We ran MACE-MPA-0 (machine-learned potential) on scheelite-type LiBiF4 and found that its atomic volume is 14 Å³/atom. When it is measured, the volume is 13.25 Å³/atom (diffraction). We ran r²SCAN on monoclinic In3Bi3TeSe5 (space group Cm) and found that its atomic volume is 31 Å³/atom. When HfTi4W (space group Cmmm) is calculated with r²SCAN, the atomic volume is 18 Å³/atom. When trigonal K3H2F (space group P-3m1) is calculated with HSE, the atomic volume is 21 Å³/atom. When half-Heusler ScNiBi is calculated with r²SCAN, the atomic volume is 20 Å³/atom. We ran r²SCAN on tetragonal YRh2Zn2 (space group P4/mbm) and found that its atomic volume is 16 Å³/atom. We ran MACE-MPA-0 (machine-learned potential) on CsRbHOCl (space group Cm) (remark: doubtful) and found that its atomic volume is 28 Å³/atom. We ran GGA-PBEsol on cubic MgZrPdIn (space group F-43m) and found that its atomic volume is 19 Å³/atom.